Formula  Symmetry  Functional  Result  expt.
Ti2VO4  Fdd2  r2SCAN+U+rVV10  site magnetic moment (max.) 1.99 μB; saturation magnetisation μ_0M_s 0.16 T  -
AlTi2O4  Fd-3m  r2SCAN+U  site magnetic moment (max.) 0.94 μB; saturation magnetisation μ_0M_s 0.00 T; E(lowest non-FM order) − E(FM) -30 meV per magnetic atom  -
YFe3  P63/mmc  DFT-r2SCAN  site magnetic moment (max.) 2.73 μB; saturation magnetisation μ_0M_s 1.20 T; absolute value of the spin polarization at EF 52 %; E(lowest non-FM order) − E(FM) 59 meV per magnetic atom  YFe3 (R-3m): ordered moment 1.77 μB (polycrystal, for Fe, 2 K, mean over Fe sites), net moment 1.22 μB/atom (at a low temperature)
TiSCl  Pmmn  r2SCAN+rVV10  site magnetic moment (max.) 0.74 μB; saturation magnetisation μ_0M_s 0.19 T  -